crystal & symmetry & case & theory & remark & result & lab value \\
\hline
trigonal H3La2Sb & #164 & - & HSEsol & - & computed direct band gap 1.57 eV; mass density 6.24 g cm⁻³; decomposition energy (negative if stable) 12 meV per atom & - \\
trigonal Nb4O15Sr5 & #165 & - & r2SCAN+rVV10 & - & volume per atom 13.2 Å³ per atom & volume = 13.30 Å³/atom (293 K, diffraction) \\
α-NaO2V & - & - & r2SCAN meta-GGA & the magnetic order is undecided & magnetic moment per atom 0.00 μB/atom & - \\
monoclinic Bi2FInO4 & #12 & - & r2SCAN (on a learned potential's structures, which DFT didn't relax again where its forces were small, with any size correction from that potential's own relaxations) & - & interstitial Cu migration barrier along the lowest-energy path 0.586 eV & - \\
monoclinic Rb2Se5Ti2 & #15 & - & r2SCAN+rVV10 & - & magnetic moment per atom 0.00 μB/atom & - \\
BaCeO3 & Pnma & ion: Cu, by: interstitial, directions: 1 & r2SCAN (on a learned potential's structures, which DFT didn't relax again where its forces were small, with any size correction from that potential's own relaxations) & - & interstitial Cu migration barrier along the lowest-energy path 0.898 eV & - \\
monoclinic Mo3O12Rb2Zn2 & #14 & - & r2SCAN+U & - & ΔE_f -2.02 eV per atom & - \\
rhombohedral MgSTeZn & #160 & - & HSE06 hybrid DFT & - & computed bandgap energy 2.42 eV & - \\
La2Si3O9 & P63/m & - & r2SCAN meta-GGA & - & computed direct band gap 5.00 eV & - \\
rhombohedral GaGeSe & #166 & - & r2SCAN+D4 & - & magnetic moment per atom 0.00 μB/atom & - \\
orthorhombic AsMg2N3 & #36 & Zn_i & the study of a defect (r2SCAN, against HSE06's band edges, with one trapped carrier's self-interaction removed) & - & energy of formation of the defect with the Fermi energy at the gap centre, in the growth limit that favours it 3.89 eV; interstitial formation energy at mid-gap (elemental reference) 3.31 eV & - \\
trigonal Bi3Pt2Se & #164 & - & r2SCAN+rVV10 & - & computed bandgap energy 0.00 eV & - \\